compound  symmetry  method  volume per atom [Å3/atom]  measured
rhombohedral Na3LiU3S8  No. 166  r2SCAN  24  -
orthorhombic Eu2Rh3Ga9  No. 63  r2SCAN  17  -
orthorhombic Y6Ru2Cu  No. 71  r2SCAN  25  -
rhombohedral PtAu  No. 166  r2SCAN  16  -
L12 Ni3Pd  -  r2SCAN  12  -
triclinic C12H14N2O7S  No. 2  r2SCAN+rVV10  9  -
LiBaGdO3  Cmcm  r2SCAN  15  -
orthorhombic Ni5Ir  No. 65  r2SCAN  11  -
monoclinic vanadyl phosphate (VO(PO4))  No. 15  r2SCAN  11  VO(PO4) (Pnma): volume 11.87 Å³/atom (diffraction)
rhombohedral K2Ba(CO3)2  No. 166  r2SCAN  16  -
trigonal CsScSnBr6  No. 149  r2SCAN+rVV10  40  -
orthorhombic Ni2PuO6  No. 58  r2SCAN+U  11  -